First-principles data

trigonal Al2NP(11-20) in #156 (7.0 Å film) was studied in HSEsol, where its calculated energy gap equals 2.3 eV. orthorhombic Ta2O5(010) in #59 (19.5 Å film) was studied in DFT (r2SCAN), where its specific surface energy equals 0.8 J/m^2. A neutral bismuth-site vacancy (VBi) (site 6 of 6) in trigonal Bi6Te5Se in #156 (36-atom cell) was studied in PBE+D3(BJ), where its average outward relaxation of the first-neighbor shell around the defect equals -0.419 Å and its displacement d_max of the most displaced host atom equals 0.430 Å. Within PET-OMAD-S+D3(BJ) (machine-learned potential), a nanosheet of monoclinic SnHfS2Se2 in #10 (2 layers) is found to have a cleaving energy of 0.6 J/m^2. Within MACE-MPA-0 (machine-learned potential), the neutral zirconium self-interstitial (Zr_i) in tetragonal ZrNbO4 in #115 (24-atom cell, from the pure elements) is found to have an energy of formation of 1.9 eV. monoclinic IrMo3O8 in #10 was studied in MACE-MPA-0 (machine-learned potential), where its average volume per atom equals 12 Å^3/atom. Within DFT (LDA), a sheet of Sn2SSe in Pmc21 (1 layer) is found to have a cleaving energy of 0.5 J/m^2. cubic PtMg2Li(110) in #225 (4.5 Å film) was studied in DFT-PBEsol, where its specific surface energy equals 1.0 J/m^2. Within DFT-PBEsol, gallium-site germanium (GeGa) (next to 4 Li, 1 Pd and 3 Pt) in rhombohedral Ga2PdPtLi4 in #160 (1 in 8) is found to have a density of states N(E) averaged over approximately EF ± 0.4 eV of 0.326 states/eV per atom. Sodium-site lead (PbNa) in rhombohedral NaTlF2 in #166 (1 in 7) was studied in DFT-PBEsol, where its calculated maximum gap around the Fermi energy equals 2.111 eV and its calculated gap between the highest occupied and lowest unoccupied levels equals 0.000 eV. Within DFT-PBEsol, cubic InNd3N in #221 is found to have a unit-cell parameter a of 4.883 Å, a D_calc of 8.011 g/cm3, an average nearest-neighbor distance of 2.643 Å and a mean Nd–neighbor distance (2 nearest neighbors) of 2.441 Å. Experiment gives it a = 4.98 Å (X-ray powder diffraction). A (110) film of HfNiSi (about 10 Å thick (on the ordered crystal's own axes), with V for the outermost Hf) was studied in DFT-PBEsol, where its electron work function equals 4.7 eV. Within DFT-PBEsol, oxygen-site nitrogen (NO) in alpha-Ga2O3 in #167 (16.7% N) is found to have a total spin magnetic moment of the cell of 1 Bohr magnetons and a largest local spin magnetic moment μ_spin of 0.552 Bohr magnetons. Within DFT (r2SCAN), a neutral Li interstitial in Al3PAs2 in I-4m2 (30-atom cell) is found to have a calculated maximum gap around the Fermi energy of 1.727 eV and a calculated gap between the highest occupied and lowest unoccupied levels of 0.000 eV. orthorhombic TaGe2(001) in #70 (6.7 Å film) was studied in DFT-PBE (remark: doubtful: it includes the strain energy of another functional's geometry), where its specific surface energy equals 1.6 J/m^2. A neutral Te vacancy in a sheet of WSeTe (36-atom cell) was studied in DFT-PBE (remark: doubtful), where its IP equals 5.3 eV.